Q: What does DFT-PBEsol give for WTaO4 (Pmn2_1, No. 31) (pressure: 12 GPa)?
A: The density is 11.19 g/cm³, the mean distance to the nearest neighbour is 1.971 Å and the shortest distance from W to another atom is 1.971 Å.

Task: estimate the DFT-PBE result for monoclinic Nb6C5.
Answer: density 7.650 g/cm³, mean distance to the nearest neighbour 2.145 Å, lattice constant a 5.486 Å, lattice constant b 9.481 Å, lattice constant c 5.472 Å and β of the conventional cell 109.6 °
In experiments on Nb6C5 (C2/m), a = 5.447, b = 9.435, c = 5.447 Å (diffraction, on the paper's own axes).

Task: estimate the DFT-PBE result for Sn2HgN2 (P4mm).
Answer: density 7.349 g/cm³, mean distance to the nearest neighbour 2.254 Å, lattice constant a 4.375 Å, lattice constant c 5.502 Å and mean distance from the Sn site to its 4 nearest neighbours 2.311 Å

Task: estimate the DFT-PBEsol result for CaZnZr2O6 (P4/mmm, No. 123).
Answer: density 4.671 g/cm³, mean distance to the nearest neighbour 2.207 Å, lattice constant a 4.085 Å, lattice constant c 8.180 Å and mean distance from the Zr site to its 6 nearest neighbours 2.044 Å

Q: What does DFT-PBE give for zinc-blende BP (F-43m) (-1% uniaxial strain along [110])?
A: The density is 2.976 g/cm³, the mean distance to the nearest neighbour is 1.959 Å, the shortest distance from B to its first shell of neighbours is 1.959 Å, the longest distance from B to its first shell of neighbours is 1.968 Å and the mean transverse strain is 0.113 %.
In the lab, unstrained BP (F-43m) shows a density of 2.9 g/cm³.

Task: estimate the DFT-PBEsol result for HfPtSi2 (Pmmm, No. 47).
Answer: density 11.75 g/cm³, mean distance to the nearest neighbour 2.699 Å, lattice constant a 3.624 Å, lattice constant b 4.000 Å, lattice constant c 4.189 Å and mean distance from the Hf site to its 12 nearest neighbours 2.788 Å

Task: estimate the DFT-PBEsol result for L12 Ag3Au (Pm-3m).
Answer: density 12.96 g/cm³, mean distance to the nearest neighbour 2.868 Å, lattice constant a 4.056 Å and mean distance from the Ag site to its 12 nearest neighbours 2.868 Å

Task: estimate the DFT-PBEsol result for ordered W0.5Mo0.5 (Cmmm, No. 65) (pressure: 6 GPa).
Answer: density 15.23 g/cm³, mean distance to the nearest neighbour 2.704 Å and shortest distance from W to another atom 2.704 Å

Q: What does DFT-PBEsol give for Ge3C (P-4m2)?
A: The density is 5.672 g/cm³, the mean distance to the nearest neighbour is 2.159 Å, the lattice constant a is 3.590 Å, the lattice constant c is 5.222 Å and the mean distance from the C site to its 4 nearest neighbours is 2.091 Å.

Task: estimate the DFT (LDA) result for WPt (P4/nmm, No. 129).
Answer: density 20.95 g/cm³, mean distance to the nearest neighbour 2.696 Å, lattice constant a 2.719 Å, lattice constant c 8.126 Å and mean distance from the Pt site to its 14 nearest neighbours 2.924 Å

Q: What does DFT-PBEsol give for B2PN (P-4m2, No. 115)?
A: The density is 3.212 g/cm³, the mean distance to the nearest neighbour is 1.728 Å, the lattice constant a is 2.886 Å, the lattice constant c is 4.134 Å and the mean distance from the P site to its 4 nearest neighbours is 1.888 Å.

Task: estimate the DFT-PBE result for ZrSSe (I2_12_12_1, No. 24).
Answer: density 3.195 g/cm³, mean distance to the nearest neighbour 2.461 Å, lattice constant a 6.158 Å, lattice constant b 6.318 Å, lattice constant c 10.81 Å and mean distance from the Zr site to its 4 nearest neighbours 2.483 Å

Task: estimate the DFT-PBEsol result for cubic BaTiO3 (Pm-3m) (-1.5% biaxial strain in the (001) plane).
Answer: density 6.253 g/cm³, mean distance to the nearest neighbour 2.134 Å, shortest distance from Ti to its first shell of neighbours 1.961 Å, longest distance from Ti to its first shell of neighbours 2.013 Å and strain normal to the (001) plane 1.085 %
In experiments on unstrained BaTiO3 (cubic, Pm-3m), the density is 6.02 g/cm³.

Q: What does DFT-PBEsol give for W3Ru3P2 (Pm, No. 6)?
A: The density is 13.43 g/cm³, the mean distance to the nearest neighbour is 2.433 Å, the lattice constant a is 5.074 Å, the lattice constant b is 2.965 Å, the lattice constant c is 7.536 Å and the β of the conventional cell is 90.53 °.

Task: estimate the rVV10 result for SbTaS4 (P-6m2).
Answer: density 5.466 g/cm³, mean distance to the nearest neighbour 2.602 Å, lattice constant a 3.485 Å, lattice constant c 12.45 Å and mean distance from the Ta site to its 6 nearest neighbours 2.532 Å

Task: estimate the DFT-PBE result for Nb3MoSi8 (P2/m, No. 10).
Answer: density 5.712 g/cm³, mean distance to the nearest neighbour 2.665 Å, lattice constant a 4.688 Å, lattice constant b 4.623 Å, lattice constant c 8.042 Å and β of the conventional cell 90.87 °

Q: What does DFT-PBE give for HfSnSi2O8 (P3, No. 143)?
A: The density is 3.281 g/cm³, the mean distance to the nearest neighbour is 1.755 Å, the lattice constant a is 5.362 Å, the lattice constant c is 9.784 Å and the mean distance from the Hf site to its 4 nearest neighbours is 1.943 Å.

Q: What does DFT-r2SCAN give for inverse perovskite La3InN (biaxial ε∥ = -3%, (001) plane)?
A: The density is 6.975 g/cm³, the mean distance to the nearest neighbour is 2.723 Å, the shortest distance from In to its first shell of neighbours is 3.524 Å, the longest distance from In to its first shell of neighbours is 3.612 Å and the strain normal to the (001) plane is 1.771 %.
In experiments on unstrained La3InN (cubic, Pm-3m), the density is 6.821 g/cm³ (calculated from X-ray lattice parameter).

Task: estimate the DFT-PBEsol result for K4AgAuP2 (Cm, No. 8).
Answer: density 3.989 g/cm³, mean distance to the nearest neighbour 2.855 Å, lattice constant a 14.08 Å, lattice constant b 9.726 Å, lattice constant c 9.598 Å and β of the conventional cell 95.98 °

Q: What does rVV10 give for Sn3CdO4 (P4mm, No. 99)?
A: The density is 5.942 g/cm³, the mean distance to the nearest neighbour is 2.249 Å, the lattice constant a is 3.966 Å, the lattice constant c is 9.461 Å and the mean distance from the Cd site to its 4 nearest neighbours is 2.217 Å.

Task: estimate the DFT-PBEsol result for Al6S7 (P2_1/m, No. 11).
Answer: density 2.775 g/cm³, mean distance to the nearest neighbour 2.389 Å, lattice constant a 8.322 Å, lattice constant b 3.556 Å, lattice constant c 15.90 Å and β of the conventional cell 100.6 °

Q: What does DFT-PBE give for tetragonal zircon bismuth orthovanadate?
A: The density is 6.066 g/cm³, the mean distance to the nearest neighbour is 1.845 Å, the lattice constant a is 7.398 Å, the lattice constant c is 6.481 Å and the shortest distance from Bi to another atom is 2.419 Å.
In experiments on BiVO4 (I41/amd), the density is 6.25 g/cm³ (dreyerite, X-ray) and a = 7.305, c = 6.463 Å (300 K, synchrotron powder XRD).

Task: estimate the rev-vdW-DF2 result for Ga2AsCl (P-6m2, No. 187).
Answer: density 3.385 g/cm³, mean distance to the nearest neighbour 2.548 Å, lattice constant a 3.998 Å, lattice constant c 17.71 Å and mean distance from the As site to its 3 nearest neighbours 2.398 Å

Q: What does rev-vdW-DF2 give for ordered Sn1.5Ge0.5C (P3m1, No. 156)?
A: The density is 6.258 g/cm³, the mean distance to the nearest neighbour is 2.282 Å, the lattice constant a is 3.778 Å, the lattice constant c is 19.45 Å and the mean distance from the Sn site to its first shell of neighbours is 2.264 Å.

Task: estimate the DFT-PBE result for RbTaF3 (Pm-3m, No. 221) (remark: doubtful: a missing or small moment may come from starting with too little spin, or none).
Answer: density 6.463 g/cm³, mean distance to the nearest neighbour 2.363 Å, lattice constant a 4.364 Å and mean distance from the Ta site to its 6 nearest neighbours 2.182 Å

Q: What does DFT-PBE give for CrTa (Cmmm, No. 65)?
A: The density is 12.83 g/cm³, the mean distance to the nearest neighbour is 2.616 Å, the lattice constant a is 3.152 Å, the lattice constant b is 4.581 Å, the lattice constant c is 4.177 Å and the mean distance from the Cr site to its 12 nearest neighbours is 2.832 Å.

Task: estimate the DFT-PBE result for Hf3Zr2CN4 (R3m, No. 160).
Answer: density 10.81 g/cm³, mean distance to the nearest neighbour 2.278 Å, lattice constant a 3.245 Å, lattice constant c 39.69 Å and mean distance from the Zr site to its 6 nearest neighbours 2.303 Å

Task: estimate the DFT-PBE result for NiCuIn (P3m1).
Answer: density 8.923 g/cm³, mean distance to the nearest neighbour 2.555 Å, lattice constant a 4.226 Å, lattice constant c 2.852 Å and mean distance from the Ni site to its 14 nearest neighbours 2.890 Å

Task: estimate the DFT-PBEsol result for TbAs (Fm-3m) (+0.5% uniaxial strain along [110]).
Answer: density 8.111 g/cm³, mean distance to the nearest neighbour 2.879 Å, shortest distance from As to its first shell of neighbours 2.879 Å, longest distance from As to its first shell of neighbours 2.884 Å and mean transverse strain -0.128 %

Q: What does DFT (LDA) give for KSc3VP4 (P-43m, No. 215) (biaxial ε∥ = +1.2%, (001) plane)?
A: The density is 2.475 g/cm³, the mean distance to the nearest neighbour is 2.466 Å, the shortest distance from Sc to its first shell of neighbours is 2.566 Å, the longest distance from Sc to its first shell of neighbours is 2.570 Å and the strain normal to the (001) plane is -1.544 %.

Q: What does rVV10 give for trigonal GST-124?
A: The density is 6.024 g/cm³, the mean distance to the nearest neighbour is 3.051 Å, the lattice constant a is 4.361 Å, the lattice constant c is 41.49 Å and the mean distance from the Sb site to its 6 nearest neighbours is 3.148 Å.
As measured, it has a density of 6.467 g/cm³ (stable, layered, calculated from lattice parameters) and a = 4.25, c = 41 Å (selected-area electron diffraction).

Task: estimate the DFT-PBE result for CdZnAl4O8 (F-43m).
Answer: density 4.742 g/cm³, mean distance to the nearest neighbour 1.958 Å, lattice constant a 8.337 Å and mean distance from the Al site to its 6 nearest neighbours 1.949 Å